Computed values

[PW91] TiPtSi (No. 216), ε_biax = -0.8% in the (001) plane: strain energy Es = 1.533 meV atom⁻¹, ⟨σ∥⟩ (tension positive) = -1.583 GPa
[PBEsol] Cu2CdSiSe4 (No. 82): lattice parameter along the a axis = 5.607 Å, cell length c = 11.24 Å, ρ_calc = 5.482 g/cm3, ⟨dNN⟩ = 2.379 Å, minimum first-shell distance around Cu = 2.381 Å, longest center-to-vertex distance in the Cu coordination polyhedron = 2.423 Å
[PET-OMat-S (machine-learned potential)] InN (F-43m) (remark: without LO-TO splitting): maximum zone-center phonon frequency (no LO-TO splitting) = 434 cm^-1 [observed: InN (F-43m): highest zone-centre phonon = 457 cm⁻¹ (film, Raman scattering)]
[PBEsol+U] ordered Sn0.25Si0.75O2 (No. 160): theoretical VBM–CBM gap = 2.81 eV
[PBEsol] Ti3Hf2C2N3 (No. 8), ε_biax = -4.5% in the (010) plane: DOS near EF (about ±0.2 eV) = 0.300 states/eV per atom, strain energy Es = 85.45 meV atom⁻¹, ⟨σ∥⟩ (tension positive) = -30.71 GPa
[SevenNet-0 (machine-learned potential)] TaNb2C3 (Immm): volume per atom = 11.4 Å³/atom
[r2SCAN+D3(BJ)] B2NP (Pmm2): CBM effective mass = 0.53 m_0
[PBEsol] Ba6N2PSb (No. 123): E_form = -0.72 eV per atom
[LDA] SnCSi6 (No. 160): B0 = 103 GPa
[MACE-MPA-0 (machine-learned potential)] CaMn2Se4 (No. 227): lowest optical-branch frequency at the BZ center (negative for an imaginary mode) = 52.27 cm^-1
[PBE] LiMg6GaO8 (No. 123), uniaxial ε_[110] = +2%, ε⊥ = 0: theoretical VBM–CBM gap = 2.34 eV
[PBE] Mn5CoPd10Sn4 (No. 166): largest single-site spin moment (m_max) = 4.010 Bohr magnetons